DFT results

We ran HSE12s on Sn5C4O in R-3m and found that its calculated bandgap energy is 0.0 eV. We ran PBEsol on Ba2FeTaO6 in P4/mmm, tetragonal (P4/mmm order with 67% unlike pairs) (remark: not the ground state) and found that its volume per atom is 13 A^3/atom. When HfGa12 in Fm-3m is calculated with r2SCAN, the R at 589 nm is 65.58 %, the n(589 nm) is 3.790, the optical extinction coefficient at a wavelength of 589 nm is 4.594, the n(193 nm) is 0.526 and the optical extinction coefficient at a wavelength of 193 nm is 2.167. When CuAg7 in Fm-3m, cubic (+1% biaxial strain in the (100) plane) is calculated with PBEsol, the average DOS within approximately ±0.2 eV of the Fermi level is 0.274 states/eV per atom, the strain energy is 1.917 meV per atom and the average of the two in-plane principal stresses (tension taken as positive) is 1.980 GPa. We ran r2SCAN on Lu9ZnGa2 in Cmmm and found that its volume per atom is 25 A^3/atom. We ran WC on MnPd5As in P4/mmm (spins parallel) and found that its net magnetization is 0.6 μ_B/atom. When Mg2BeCd2HgSe6 in Pm, monoclinic is calculated with SCAN, the harmonic average of the effective mass of holes over crystal directions is 0.356 m_e. We ran r2SCAN on Nb3HfO8 in Pmmm (+1% uniaxial strain along [100]) and found that its longest Hf bond length in the first coordination shell is 2.067 Å and its mean transverse strain ε_trans is -0.342 %. We ran r2SCAN+rVV10 on CdLa2MnO6 in R-3, rhombohedral (remark: doubtful) and found that its harmonic average of the effective mass of holes over crystal directions is 2.920 m_e. When Mn2Ru4SiGe in P4/mmm, tetragonal (on the lattice of Mn2Co4SiGe) is calculated with SevenNet-0 (machine-learned potential), the bulk elastic modulus is 446 GPa. When Mo2Ni3Au3 in Pmmn, orthorhombic (on the lattice of Mo2Pd3Au3) is calculated with SOGGA11, the net magnetization is 0.1 μ_B/atom. We ran PBEsol on LiSmAg2P2 in P-3m1, trigonal and found that its volume per atom is 17 A^3/atom. When Ca8Pd5AuZn2 in Fmm2, orthorhombic (Fmm2 order with 17% unlike pairs) is calculated with r2SCAN+SOC (remark: doubtful: it includes the strain energy of another functional's geometry), the formation energy per atom is -0.6 eV atom⁻¹. When Ru6PtNi2 in P-3m1, trigonal (at 6 GPa) is calculated with PBEsol, the average DOS within approximately ±0.2 eV of the Fermi level is 1.238 states/eV per atom. We ran vdW-DF2 on NaO2Cl in Cmcm, orthorhombic and found that its shear modulus (VRH average) is 9.07 GPa, its Young's modulus (Voigt–Reuss–Hill average) is 23.97 GPa, its Poisson's ratio (Voigt–Reuss–Hill average) is 0.321, its longitudinal wave speed cL in a polycrystal is 3.831 km/s and its S-wave velocity of the polycrystalline material is 1.966 km/s. When In3S4 in C2/m, monoclinic is calculated with r2SCAN+D4, the volume per atom is 23 A^3/atom. When In3S4 (Fd-3m) is measured, the volume is 22.02 Å³/atom (diffraction).